K3ZrTa2O9 in P-3m1, neutral O vacancy (next to 2 Ta), 30-atom cell, from the pure elements by optB86b-vdW (remark: doubtful: it includes the strain energy of another functional's geometry) -> formation energy 0.9 eV
I6 Nb1 Rb1 in R-3, no. 148 by DFT-HSE06 -> calculated band gap 1.2 eV
Ga2 Mg1 Pt2 Zn2 in R-3m, no. 166, Ni_Pt center, substituted fraction x = 1/8 by HISS -> DOS within ~0.4 eV of EF 0.202 states/eV per atom
(100) Ag4 Mg2 Sr1 surface in I4/mmm, no. 139, thickness t = 7.2 Å by BLYP (remark: doubtful: it includes the strain energy of another functional's geometry) -> specific surface energy 0.5 J m⁻²
O1 Po1 Th1 in P4/nmm, no. 129, 2D form, 1L by r2SCAN+D3(BJ) -> mean nearest-neighbour distance 2.727 Å, separation of the outermost nuclei along the surface normal 6.121 Å, a-axis length 4.056 Å
Sr3SeTe2 in Immm, (001) surface, 13.8 Å film by mBEEF -> valence band maximum below the vacuum level 4.7 eV
Mo1 Sn5 in I4/mcm, no. 140, Sn_Mo⁰ center, Mo-rich limit, 24-atom supercell by DFT-HSE06 (remark: doubtful: it includes the strain energy of another functional's geometry) -> formation energy 2.8 eV
Ga1 S3 Se4 Y8 in R-3m, no. 166, I_Se center (site 2 of 2), 6.25% I doping by DFT-HSE06 -> DOS within ~0.4 eV of EF 0.332 states/eV per atom
Sb4 Se3 in R-3m, no. 166 by rev-vdW-DF2 -> DOS within ~0.4 eV of EF 0.139 states/eV per atom
Al3 Cu3 Ni2 in P-62m, no. 189 by EAM (force field) (remark: without LO-TO splitting) -> highest Γ-point phonon frequency 318 cm⁻¹
Fe8 Hf3 In2 Zr3 in Cm, no. 8 by DFT-r2SCAN -> DOS within ~0.4 eV of EF 0.898 states/eV per atom, mixing energy relative to Hf3Fe4In and Zr3Fe4In in the R-3m structure -6.463 meV per atom
(110) Al1 Co2 Mo1 surface in P4/mmm, no. 123, thickness t = 9.5 Å by HISS (remark: doubtful: it includes the strain energy of another functional's geometry) -> specific surface energy 3.2 J m⁻²
Hf4 Se6 Te4 Zr1 in P3m1, no. 156 by DFT-r2SCAN -> DOS within ~0.4 eV of EF 0.171 states/eV per atom
Au2 Ba1 Se4 Sn1 in I222, no. 23 by DFT-PBEsol -> formation energy -0.7 eV per atom
Al3 Ga2 N5 in R3m, no. 160 by DFT-HSE06 -> calculated largest spacing between adjacent energy levels near the Fermi level 4.227 eV, calculated occupied-unoccupied gap 4.227 eV; vs experiment: Al3 Ga2 N5 (alloy, P63mc): band gap = 5.0 eV (film, 10 K, band-edge photoluminescence peak)
Ge4 Ni1 Pt4 Ru1 in Amm2, no. 38, C_i⁰ center, supercell size: 30 atoms, reference: pure elements by SevenNet-0 (machine-learned potential) -> formation energy 1.6 eV
TlF3 in Pnma, (100) surface, 8.8 Å film by HLE17 -> electron affinity χ 8.6 eV
In2 Te5 in Cmc21, no. 36 by PET-OMAD-S+D3(BJ) (machine-learned potential) -> formation energy -0.2 eV per atom; vs experiment: In2 Te5 (phase not stated): formation enthalpy = -175.3 kJ/mol (298.15 K)
Ag1 Ga2 Pd2 Sc1 in P-3m1, no. 164 by DFT-PBEsol -> DOS within ~0.2 eV of EF 0.423 states/eV per atom, G_VRH 40.88 GPa, Hill-averaged Young's modulus 110.8 GPa, elastic stiffness constant C11 228.6 GPa, elastic stiffness constant C12 116.7 GPa, elastic stiffness constant C13 89.09 GPa
(101) Ru2 Ti3 surface in P4/mmm, no. 123, thickness t = 9.0 Å by DFT-HSE06 -> calculated band gap 0.0 eV
Hf5 Pt3 in P63/mcm, no. 193, V_Pt⁰ center, Pt-rich limit, 32-atom supercell by DFT-PBEsol -> formation energy 4.3 eV
Au1 Nb1 Rh1 in I4mm, no. 107, Rh_Au⁰ center, 27 atoms per supercell by HSE12s -> DOS within ~0.4 eV of EF 0.428 states/eV per atom
Ga4 Nb5 in P63/mcm, no. 193, Si_Ga center (9-fold site), substituted fraction x = 1/16 by r2SCAN+SOC -> DOS within ~0.4 eV of EF 0.436 states/eV per atom
(11-20) Ag1 Cu2 Sr1 surface in R3m, no. 160, thickness t = 8.6 Å by DFT (LDA) -> electron work function 3.3 eV
MoFeIr6 in P4/mmm, neutral Fe vacancy, 32-atom cell by r2SCAN+rVV10 (remark: not the ground state) -> DOS within ~0.4 eV of EF 0.745 states/eV per atom, spin polarization around the Fermi energy 14.01 %, cell spin magnetic moment 10.93 Bohr magnetons, largest on-site spin moment 3.329 Bohr magnetons
VPO5, sheet by PBEsol+U -> electron affinity χ 5.6 eV
(001) Ba1 In6 Pt4 surface in I-42m, no. 121, thickness t = 5.0 Å by DFT-HSE06 (remark: doubtful: it includes the strain energy of another functional's geometry) -> specific surface energy 1.0 J m⁻²
Ti4RhCo in P4/mmm, neutral Co-on-Ti antisite (next to 4 Co, 1 Rh and 9 Ti), 24-atom cell by DFT-PBEsol (remark: doubtful) -> cell spin magnetic moment 2.101 Bohr magnetons
Ir1 W3 in Pm-3n, no. 223 by vdW-DF-C09 -> average volume per atom 15 Å^3/atom
Cd2 O1 Te1 in I-42d, no. 122, V_Cd⁰ center, supercell size: 32 atoms, reference: pure elements by r2SCAN+D3(BJ) -> formation energy 2.3 eV
Ba3 Ge1 In2 Mg3 in P-62m, no. 189 by DFT-PBEsol -> average volume per atom 31 Å^3/atom
Pt1 Se4 Sn1 in P-3m1, no. 164, Bi_Se center (site 4 of 4), substituted fraction x = 1/24 by rVV10 -> DOS within ~0.4 eV of EF 0.318 states/eV per atom